Computed values

Compound & Symmetry & Case & Method & Remark & Average electron effective mass [m0] & observed \\
\hline
In3GaSe4 & P3m1 & +2% biaxial strain in the (10-10) plane, other dimensions held & PBE+D3(BJ) & doubtful: the gap is so narrow that the bands may be inverted & 0.07 & - \\
In2Al2S5O & C2 & -2% [100] uniaxial strain & PBEsol & - & 0.15 & - \\
β-silicon nitride & - & -0.5% [0001] uniaxial strain & GFN1-xTB (tight binding) & - & 1.24 & Si3N4 (amorphous): electron mass = 0.5 m_e (film, approximate value) \\
Y2Pd2SiTe & R3m & - & LAK & - & 0.43 & - \\
α-quartz BeF2 & P3121 & - & PBEsol & - & 0.66 & - \\
HgPNI2 & Amm2 & under 4 GPa & rev-vdW-DF2 & doubtful: the k-points may have missed a band edge, or a crossing of bands & 0.68 & - \\
KAuS & Cmcm & -0.8% [001] uniaxial strain & r2SCAN & - & 0.47 & - \\
GaS (gallium(II) sulfide) & - & isolated sheet & MS2 & doubtful & 0.70 & - \\
GeSnS2Se2 & - & isolated sheet, +2.4% uniaxial strain along the shortest lattice vector, other dimensions fixed & PBEsol & - & 0.38 & - \\
MgCdHg2Se4 & Pmm2 & - & r2SCAN & - & 0.07 & - \\
InAl2GaSe6 & - & isolated sheet, under an in-plane biaxial strain of +1.2% & PBE+D3(BJ) & - & 0.41 & - \\
B2 rubidium chloride & - & (110) in-plane biaxial strain of -0.5% & PBEsol+SOC & - & 0.36 & unstrained RbCl (phase not stated): electron mass = 1.03 m_e (polaron mass, at 5 K or lower, cyclotron resonance) \\
Hf4SSe7 & Cm & +2.4% biaxial strain in the (100) plane, other dimensions held & PBE+D3(BJ) & doubtful & 0.54 & - \\
Li4ZrTiSi2O10 & P4mm & -2.4% biaxial strain in the (001) plane & RPBE & - & 1.92 & - \\
cubic strontium titanate & Pm-3m & (001) in-plane biaxial strain of +2% & LDA & - & 0.55 & SrTiO3 (Pm-3m): electron mass = 1.8 mₑ (roughly, a density-of-states mass, at light doping, below 9 K, from the electronic specific heat, on Nb-doped single crystals) \\
HfTiO4 (hafnium titanate) & Pc & -1.5% [001] uniaxial strain & r2SCAN & doubtful & 2.95 & - \\
Ge3HfTi2O9 & P4mm & - & RPBE & - & 1.26 & - \\
LiBS2 (lithium metathioborate) & R3m & under 6 GPa & AM05 & - & 0.43 & - \\
orthorhombic MgSiN2 & Pna21 & +3% uniaxial strain along [100], other dimensions held & PBEsol & - & 0.34 & - \\
CsBa2AsCl2 & P-6m2 & - & revPBE & - & 0.37 & - \\
PbCaZr2O6 & I-42m & - & SCAN & doubtful & 0.47 & - \\
InGaSe2 & - & sheet, -0.75% biaxial strain in its plane & rev-vdW-DF2 & - & 0.16 & - \\
PbHg2SeTe2 & Imm2 & in the unit cell of PbCd2SeTe2 & PW91 & doubtful & 0.21 & - \\
Na2TaNbO6 & R3 & under 4 GPa & revPBE & - & 0.72 & - \\
InAl2N3 & Cmc2_1 & (001) in-plane biaxial strain of -1% & PBE & - & 0.25 & - \\
Pb2MgMoO6 & C2/m & - & PBE & - & 1.01 & - \\
Cd7ZnS8 & P3m1 & +1.6% biaxial strain in the (11-20) plane & PBEsol & - & 0.12 & - \\
Pb3ZrTi2O9 & Cm & - & PBE+rVV10L & doubtful & 0.81 & - \\
In3P2As & I-4m2 & - & LDA & doubtful: the gap is so narrow that the bands may be inverted & 0.02 & - \\
cubic cesium lead bromide & Pm-3m & under 2 GPa & PBE & - & 0.19 & - \\
rock-salt cesium chloride & Fm-3m & - & PBEsol & - & 0.40 & - \\
TiO2 (titanium dioxide) & C2/m & in the unit cell of ZrO2 & LAK & doubtful: a control may not isolate what it is meant to, or may not be quite as described & 8.61 & unstrained TiO2 (anatase, I41/amd): electron mass = 1 m_e (smallest effective mass, slightly oxygen-deficient) \\